Simulation summary

compound	space group	case	experiment	theory	remark	volume [Å³ per atom]
YbReMnSb2	P3m1	at 2 GPa	-	CHGNet 0.3.0 (machine-learned potential)	doubtful: it relaxed to a cell whose proportions differ from the given one's by over 8%	22
Co2HfSi2	I4/mmm	+1.2% biaxial strain in the (001) plane	-	PET-OMat-S (machine-learned potential)	-	14
TaMoS2Se2	P3m1	-	-	optB88-vdW	-	21
magnesium ferrite	I4_1/amd	+2.4% equibiaxial strain in (100)	unstrained MgFe2O4 (P4122): volume 9.98 Å³/atom (diffraction)	rigid-ion Morse (force field)	-	11
Ge7Si3	R3m	-1.5% equibiaxial strain in (0001)	-	GFN1-xTB (tight binding)	-	23
Sc3In2N5	R-3m	-	-	PBE	-	12
CdSbSnI	Pmmn	-	-	PBE+D3(BJ)	-	30
Ti2SiGe	Pmma	+1% equibiaxial strain in (010)	-	r2SCAN	-	18